DFT results

| Crystal | Space group | Case | Theory | Remark | Ionization potential [eV] | experimental value |
|---|---|---|---|---|---|---|
| BeSnP2 | - | (110) film, about 10 Å thick (on the ordered crystal's own axes), with As for the outermost P | PBE+D3 | - | 4.88 | - |
| (010) Ga4PAs3 surface | Cm | 4.0 Å thick film | HSE06@PBE | - | 5.72 | - |
| low cristobalite (SiO2) | - | (001) facet, 5.3 Å thick film | HSE06@PBE | - | 9.45 | SiO2 (amorphous): ionisation energy = 9.4 eV |
| (100) Sr4As2O surface | I4/mmm | 9.6 Å thick film | HSE06@PBE | - | 2.98 | - |
| WS2 | P63/mmc | 2D slab, 1L | PBE+D3(BJ) | - | 5.65 | WS2 (R3m): ionisation energy = 5.74 eV (film, 1 layer) |
| In3GaTe2Se2 | Cm | 2D slab, 1L | DFT-LDA | doubtful | 5.63 | - |
| SbInSeTe2 | - | sheet | optB88-vdW | doubtful | 4.88 | - |
| C | - | substitutional Li dopant (Li_C) in a sheet, dopant: Li, 3.12% | HSE06 hybrid DFT | doubtful | 3.65 | - |
| (100) BaCdSbF surface | P4/nmm | 9.3 Å thick film | HSE06@PBE | - | 3.52 | - |
| BiSbTe3 | - | 2D slab | HSE06 hybrid DFT | doubtful | 5.37 | - |
| Sn4Se5S3 | - | sheet | DFT (PBE) | doubtful | 6.21 | - |
| (11-20) KInS2 surface | R-3m | 3.9 Å thick film | r2SCAN meta-GGA | - | 5.55 | - |